L10 AuCu (P4/mmm): calculated and measured properties

Lattice constant c
- experiment: 3.67 Å (diffraction)
- calculated, DFT-PBEsol: 3.565 Å
- calculated, DFT-PBE: 3.631 Å
- calculated, DFT (r2SCAN): 3.57 Å

Formation energy
- experiment: -18 kJ/mol, or -0.0932 eV per atom (formation enthalpy, at 320 K, by liquid tin solution calorimetry)
- calculated, PET-MAD-S 1.6 (machine-learned potential): -0.047 eV/atom
- calculated, RPA@r2SCAN: -0.075 eV/atom
- calculated, DFT (r2SCAN): -0.055 eV/atom
- calculated, DFT-PBEsol: -0.062 eV/atom
- calculated, PET-OMAD-S (machine-learned potential): -0.059 eV/atom
- calculated, SevenNet-0 (machine-learned potential): -0.045 eV/atom
- calculated, SevenNet-l3i5 (machine-learned potential): -0.046 eV/atom
- calculated, the RPA on formation and cohesion (on PBEsol's orbitals): -0.08 eV/atom
- calculated, hybrid DFT (HSE06): -0.09 eV/atom
- calculated, DFT-PBE: -0.056 eV/atom
- calculated, r2SCAN+rVV10: -0.055 eV/atom
- calculated, MACE-MPA-0 (machine-learned potential): -0.047 eV/atom
- calculated, DFT (LDA): -0.061 eV/atom
- calculated, PET-OMat-S (machine-learned potential): -0.066 eV/atom

Lattice constant a
- experiment: 2.8 Å (X-ray diffraction)
- calculated, DFT (r2SCAN): 2.852 Å
- calculated, DFT-PBE: 2.858 Å
- calculated, DFT-PBEsol: 2.824 Å

Volume
- experiment: 14.39 Å³/atom (diffraction)
- calculated, r2SCAN+rVV10: 14.3 Å³/atom
- calculated, r2SCAN+SOC: 14.44 Å³/atom
- calculated, DFT-PBE: 15 Å³/atom
- calculated, MS2: 14.27 Å³/atom
- calculated, hybrid DFT (HSE06): 14.82 Å³/atom
- calculated, WC: 14.28 Å³/atom
- calculated, DFT-PBEsol: 14.21 Å³/atom
- calculated, rMS-RPBEl: 14.37 Å³/atom
- calculated, HSE12: 14.83 Å³/atom
- calculated, vdW-DF3-opt2: 14.52 Å³/atom
- calculated, rVV10+SOC: 15.26 Å³/atom
- calculated, DFT (r2SCAN): 14.53 Å³/atom
- calculated, SevenNet-0 (machine-learned potential): 15.01 Å³/atom
- calculated, DFT (LDA): 13.78 Å³/atom